Calculated properties

CoAl4 (I4/m, tetragonal) / revPBE / computed band gap 0.00 eV
ordered Sn0.5Ge0.5 (I-4m2, tetragonal), under 4 GPa / DFT-r2SCAN / volume 21.9 Å3/atom
VO2 (I4/mmm, tetragonal), nonmagnetic calculation / DFT-PBEsol / density of states within about 0.4 eV of the Fermi energy 0.686 states/eV per atom / energy difference E − EFM (reference initialized as FM) 33.35 meV per V atom
YLuSi2O7 (C2, monoclinic), +1.6% (001) biaxial strain, out-of-plane dimension fixed / DFT-PBE / electron band mass 0.49 m0
Na2Bi2O3Se (Imm2, orthorhombic) / DFT-PBE / volume 21.5 Å3/atom
ordered KCl0.6Br0.4 (R-3m, rhombohedral) / PET-OMAD-S (machine-learned potential) (remark: without LO-TO splitting) / maximum zone-center phonon frequency (no LO-TO splitting) 184 1/cm
InGa2As2Sb (P3m1, trigonal), +2% (10-10) biaxial strain, out-of-plane dimension fixed / MACE-MPA-0 (machine-learned potential) / E(ε) − E(0) 7.986 meV atom⁻¹ / mean in-plane normal stress in the tension-positive convention 2.198 GPa
stannite Cu2CdSnTe4 / DFT-PBE / volume 31.2 Å3/atom
CuInS2 (P3m1, trigonal), lattice parameters set to CuInSe2 values / DFT (LDA) / computed band gap 0.00 eV [experiment: unstrained CuInS2 (chalcopyrite, I-42d): band gap = 1.53 eV (single crystal, 300 K, spectroscopic ellipsometry)]
YIn4N5 (I4/m, tetragonal), +0.75% biaxial strain parallel to (001) / mBJ / electron band mass 0.17 m0
AlB2-type LuB2 (P6/mmm, hexagonal), -0.5% biaxial strain parallel to (0001) / DFT (LDA) / density of states within about 0.2 eV of the Fermi energy 0.300 states/eV per atom / mean carrier speed at the Fermi energy 6.759 10⁵ m/s
ordered InGa0.5Al0.5O3 (R3, rhombohedral), +2.4% biaxial strain parallel to (0001) / DFT-PBE / E(ε) − E(0) 15.04 meV atom⁻¹ / mean in-plane normal stress in the tension-positive convention 9.113 GPa
MnCoCuPb (F-43m, cubic) / MACE-MPA-0 (machine-learned potential) / heat of formation 0.31 eV per atom
ordered Sc0.5In0.5N (Cm, monoclinic), uniaxial strain ∥ [010]: -0.75% / DFT-r2SCAN / computed Eg (direct) 1.858 eV
Pr2CuO4 (I4/mmm, tetragonal), under +3.6% shear between [100] and [001] / LDA (VWN) / density of states within about 0.2 eV of the Fermi energy 2.574 states/eV per atom / spin polarization near EF 97.36 % / maximum local spin moment 1.733 μB [experiment: unstrained Pr2CuO4 (I4/mmm): ordered moment = 0.4 μB (for Cu, neutron scattering)]
WO3 (Imma) / DFT-r2SCAN / computed band gap 1.02 eV [experiment: WO3 (P21/c): band gap = 2.7 eV (n-type)]
La2LuAlO6 (Cm, monoclinic) / RPBE / computed Eg (direct) 3.564 eV
HfZrS4 (P-3m1) / GW (G0W0@LDA) / computed band gap 1.61 eV
Pb4C3Ge (P-4m2, tetragonal) / DFT-r2SCAN / bulk elastic modulus 70 GPa
Nb3TaC3Si (P3m1, trigonal) / DFT-PBE / heat of formation -0.62 eV per atom
ordered Ba0.5Sr0.5NbO3 (P4/mmm, tetragonal), -1.5% biaxial strain parallel to (001) / MACE-MPA-0 (machine-learned potential) / volume 13.6 Å3/atom
NaMnO2 (P-1, triclinic) / DFT-r2SCAN / maximum local spin moment 3.218 μB [experiment: ordered moment = 2.92 μB (for Mn, neutron powder diffraction)]
half-Heusler NbCoSb (F-43m), +0.8% biaxial strain in the (001) plane / DFT-r2SCAN (remark: without LO-TO splitting) / maximum zone-center phonon frequency (no LO-TO splitting) 222 1/cm
Ni3Pd (Pm-3m, cubic), lattice parameters set to PdPt3 values / DFT-PBEsol / total magnetic moment per atom 0.63 μB/atom [experiment: unstrained Ni0.75Pd0.25 (alloy, Fm-3m): saturation moment per atom = 0.59 μB]